{"compound": "V2Mo5N8", "space_group": "P31m, trigonal", "method": "DFT (r2SCAN)", "bulk elastic modulus [GPa]": 331}
{"compound": "Y2AgNiO5", "space_group": "P3, trigonal", "method": "r²SCAN+U", "average volume per atom [A^3/atom]": 13.4}
{"compound": "ZrAuTl", "space_group": "P4/nmm", "method": "DFT (r2SCAN)", "average volume per atom [A^3/atom]": 22.1}
{"compound": "Y2Pt3Si", "space_group": "Pc, monoclinic", "method": "DFT (r2SCAN)", "formation energy from the elements [eV per atom]": -1.28}
{"compound": "CsRuO4(O2)Cl", "space_group": "P2_1, monoclinic", "method": "DFT (r2SCAN)", "formation energy from the elements [eV per atom]": -0.88}
{"compound": "grumiplucite (Bi2HgS4)", "observed": "density 7 g/cm³ (grumiplucite, calculated from X-ray cell)", "method": "r²SCAN+rVV10", "crystal density [g cm⁻³]": 6.99, "decomposition energy (negative if stable) [meV atom⁻¹]": -12, "E_coh per atom [eV per atom]": 2.97}
{"compound": "ScIr6SnB", "space_group": "F-43m, cubic", "system": "(110) surface", "method": "DFT (r2SCAN)", "surface energy per unit area [J/m²]": 2.38}
{"compound": "Be4SiN4", "space_group": "Pmm2, orthorhombic", "method": "the RPA on the rivals' mixture (on r²SCAN's orbitals)", "RPA energy relative to competing phases [meV atom⁻¹]": 61}
{"compound": "CsYSn4S10", "space_group": "Cm, monoclinic", "method": "r²SCAN+rVV10", "formation energy from the elements [eV per atom]": -0.91}
{"compound": "La2MoO6", "space_group": "P-3m1", "observed": "La2MoO6 (I-42m): band gap 3.65 eV (powder, absorption edge from reflection spectrum)", "method": "hybrid DFT (HSE06)", "calculated Eg^dir [eV]": 3.53, "calculated Eg (with SOC) [eV]": 3.45}
{"compound": "CsFe12Si16O48", "space_group": "C2", "method": "r²SCAN+U+rVV10", "rigidity modulus [GPa]": 31, "Young's modulus (Y) [GPa]": 78}
{"compound": "TiBN2", "space_group": "P2_1, monoclinic", "method": "DFT (r2SCAN)", "average volume per atom [A^3/atom]": 10.0}
{"compound": "CaBe5P4", "space_group": "P6_3mc, hexagonal", "method": "hybrid DFT (HSE06)", "calculated bandgap [eV]": 0.44}
{"compound": "L21 ScCo2Ge", "method": "DFT (r2SCAN)", "site magnetic moment (max.) [μ_B]": 1.15, "saturation magnetisation μ_0M_s [T]": 0.00, "absolute spin polarisation at the Fermi level [%]": 0.00, "min(E_non-FM) − EFM [meV per magnetic atom]": -31}
{"compound": "TlFeO(CO3)", "space_group": "P63", "method": "r²SCAN+U", "calculated bandgap [eV]": 2.14}
{"compound": "Zr3O", "space_group": "C2/m, monoclinic", "method": "DFT (r2SCAN)", "crystal density [g cm⁻³]": 6.71, "E_coh per atom [eV per atom]": 6.38, "DOS(EF) [per eV per atom]": 0.683}